Computed values

compound & space group & case & functional & remark & result & expt. \\
\hline
intermetallic Ni$_{2}$CuAl$_{5}$ & Imm2, No. 44 & - & DFT-HSE06 & - & mean atomic volume 13.3 Å³/atom & - \\
intermetallic TiFe$_{4}$In & F-43m, No. 216 & +2.4% biaxial (111) strain at constant perpendicular cell length & WC & doubtful & DOS within ~0.2 eV of E$_{F}$ 0.644 states/eV per atom; spin polarization near E$_{F}$ 13.71 %; largest on-site spin moment 1.892 μB & - \\
Rh & Fm-3m & - & DFT-r2SCAN & - & mean atomic volume 13.8 Å³/atom & volume = 13.75 Å³/atom (diffraction) \\
intermetallic Ir$_{4}$HgGa$_{3}$ & P4/mmm, No. 123 & lattice fixed to that of Ir$_{4}$ZnGa$_{3}$ & DFT (LDA) & - & DOS within ~0.2 eV of E$_{F}$ 0.211 states/eV per atom & - \\
intermetallic Ti$_{5}$In$_{3}$ & Cmmm, No. 65 & - & PET-MAD-S 1.6 (machine-learned potential) & - & formation enthalpy -0.19 eV per atom & - \\
Li$_{5}$PSe & P4/mmm, No. 123 & - & DFT (LDA) & - & direction-averaged hole mass m$_{h}$ (harmonic mean) 0.440 mₑ; G$_{VRH}$ 37.09 GPa; Hill Young's modulus E$_{H}$ 86.73 GPa; c$_{11}$ 107.4 GPa; c$_{12}$ -2.84 GPa & - \\
intermetallic TaNbIr$_{6}$ & P-6m2, No. 187 & +4.5% equibiaxial strain in (0001) & DFT-HSE06 & - & DOS within ~0.2 eV of E$_{F}$ 0.311 states/eV per atom & - \\
Sc$_{3}$IrO$_{6}$ (scandium iridium oxide) & R-3, No. 148 & - & SevenNet-l3i5 (machine-learned potential) & - & mean atomic volume 12.1 Å³/atom & - \\